Calculated properties

| compound | symmetry | measured | method | volume [Å3/atom] |
|---|---|---|---|---|
| Pd15La16GeSb32 | I-42m | - | r2SCAN | 26 |
| Ti3Ge2 | P4/mbm | - | r2SCAN | 16 |
| rock-salt neodymium bismuthide | - | volume 33.14 Å³/atom (diffraction) | r2SCAN+rVV10 | 34 |
| Ti3P-type Ta3Ge | - | - | r2SCAN+rVV10 | 17 |
| GaLi2BO4 | I-4 | - | r2SCAN | 9 |
| GaBiO4 | Cmmm | - | r2SCAN | 12 |
| Bi4As3Te | Pm | - | r2SCAN+rVV10 | 29 |
| BaPt5As | P4/mmm | - | r2SCAN | 19 |